Computed values

crystal; space group; system; experiment; functional; result
LiGeNO; Pmmn, orthorhombic; -; -; DFT-LDA; calculated lowest direct bandgap 2.054 eV
Mg2SeTe; R3m; -; -; HSE; calculated lowest direct bandgap 2.593 eV
Ga2Na2O2SSe; Pm, monoclinic; (001) in-plane biaxial strain of +1%; -; HISS; calculated lowest direct bandgap 4.109 eV
AlZnBO4; I-4, tetragonal; external pressure of 8 GPa; -; GGA-PBEsol; calculated lowest direct bandgap 4.591 eV
ZnLiPO4; I-4, tetragonal; +0.5% [100] uniaxial strain; -; r2SCAN+D3(BJ)-ATM; calculated lowest direct bandgap 5.825 eV
Al5AsSb4; I-4; -; -; evGW0@PBEsol; calculated lowest direct bandgap 2.103 eV
Ga3AlBP5; R3m; -; -; HSE; "calculated lowest direct bandgap 1.561 eV; hole effective mass (harmonic mean over directions) 0.261 m_0"
Cs2NaAlCl6; Fm-3m; -; -; TPSSh; calculated lowest direct bandgap 5.322 eV
GaGeP; P3m1, trigonal; -; -; Hartree-Fock+SOC; calculated lowest direct bandgap 6.921 eV
Zn5MgS4Se2; P3m1, trigonal; +2% biaxial (0001) strain at constant perpendicular cell length; -; r²SCAN; calculated lowest direct bandgap 2.077 eV
Sc2Sr2O5; C2/m, monoclinic; at the lattice parameters of Ba2Sc2O5; -; HSE; calculated lowest direct bandgap 4.754 eV
GaCuSeTe; I212121, orthorhombic; (100) in-plane biaxial strain of +0.8%; GaCuSeTe (I-42d): band gap 1.4 eV (film, optical transmittance and reflectance); PBEsol0; calculated lowest direct bandgap 1.636 eV
Al2In3NP4; R3m, rhombohedral; -; -; HSE; "calculated lowest direct bandgap 0.352 eV; hole effective mass (harmonic mean over directions) 0.224 m_0"
Al3In2As3P2; R3m, rhombohedral; (0001) in-plane biaxial strain of -0.5%; -; HSE; calculated lowest direct bandgap 2.212 eV
Sc2YAlN4; P3m1; -; -; r2SCANh; calculated lowest direct bandgap 2.849 eV
Ga5InPAs5; P3m1, trigonal; -; -; HSE; calculated lowest direct bandgap 0.907 eV
TaBiO5; C2/c; -; -; DD-r2SCANH; calculated lowest direct bandgap 3.766 eV
Ca2RbO6At; R-3, rhombohedral; -; -; HISS+SOC; calculated lowest direct bandgap 4.330 eV
SnBaO3; C2/m, monoclinic; -; SnBaO3 (cubic perovskite, Pm-3m): smallest direct gap 3.57 eV (single crystal, 300 K, STEM-EELS); AK13; calculated lowest direct bandgap 3.724 eV
Cs3LaSc2S6; Cm; -; -; DFT-LDA; calculated lowest direct bandgap 2.183 eV
Al4GaP5; I-4m2, tetragonal; at the lattice parameters of GaAl4As5; -; TASK; calculated lowest direct bandgap 2.682 eV
ZnInAlS4; I-4; -; -; r²SCAN; calculated lowest direct bandgap 2.693 eV
In4ZnP4S; R3m, rhombohedral; -; -; GW (G₀W₀@r2SCAN); calculated lowest direct bandgap 1.369 eV
InAl2N3; I-4m2; at 5 GPa; -; HSE; calculated lowest direct bandgap 3.105 eV